Simulation summary

formula & symmetry & theory & remark & average volume per atom [Å^3/atom] & experimental value \\
\hline
Mg$_6$Bi$_2$N & #225 & r2SCAN & - & 20.3 & - \\
SrCaSn & #189 & PET-MAD-S 1.6 (machine-learned potential) & - & 35.1 & SrCaSn (Pnma): volume = 35.12 Å³/atom (diffraction) \\
Mg$_2$Cu$_2$HfSiO$_8$ & #12 & r2SCAN & - & 10.6 & - \\
CsCu$_3$SSe & #8 & HSE06 & - & 30.1 & - \\
AtBr$_2$Cl & #36 & r2SCAN+D3(BJ) & doubtful: it relaxed to a cell whose proportions differ from the given one's by over 8% & 34.2 & - \\
La$_4$CoBi$_2$ & #139 & SevenNet-l3i5 (machine-learned potential) & - & 33.6 & - \\
Ruddlesden–Popper Sr$_3$Ti$_2$O$_7$ & - & SevenNet-0 (machine-learned potential) & - & 13.3 & volume = 12.92 Å³/atom (diffraction) \\
Pd$_6$Ge$_2$S & #189 & PET-OMat-S (machine-learned potential) & - & 15.3 & - \\
SrMgZnF$_6$ & #149 & PBEsol & - & 13.9 & - \\
Fr$_3$Y$_2$LuS$_6$ & #12 & HISS & - & 29.2 & - \\
Hf$_2$FePtSb$_2$ & #122 & HSE06 & - & 19.7 & - \\
YCuSe$_2$ & #156 & MACE-MPA-0 (machine-learned potential) & - & 23.7 & - \\
La$_3$Y$_3$P$_2$S$_4$ & #8 & PET-MAD-S 1.6 (machine-learned potential) & - & 24.0 & - \\
Hf$_3$Zr$_2$S$_9$Te & #8 & rVV10 & - & 24.1 & - \\
Y4BSe3 & Cmmm & r2SCAN-L & - & 22.9 & - \\
Pt$_2$PdGe & #12 & PET-OMAD-S (machine-learned potential) & - & 14.9 & - \\
Y$_4$ScSe$_4$ & #87 & PBEsol & - & 23.9 & - \\
Zr$_6$MnCu & #65 & PET-OMat-S (machine-learned potential) & - & 20.0 & - \\
InSn5GaBi & P4/mmm & MACE-MPA-0 (machine-learned potential) & doubtful: it relaxed to a cell whose proportions differ from the given one's by over 8% & 27.1 & - \\
yttrium hypocarbide electride & - & PET-OMAD-S (machine-learned potential) & - & 22.2 & volume = 22.71 Å³/atom (diffraction) \\
LaAgF$_4$ & #123 & PET-MAD-S 1.6 (machine-learned potential) & - & 15.8 & - \\
Ga$_2$SeS & #164 & r2SCAN+D3(BJ) & - & 23.0 & - \\
Zr$_2$CoNi & #11 & PET-OMat-S (machine-learned potential) & - & 16.5 & - \\
VW$_3$ & #71 & HSEsol & - & 14.8 & - \\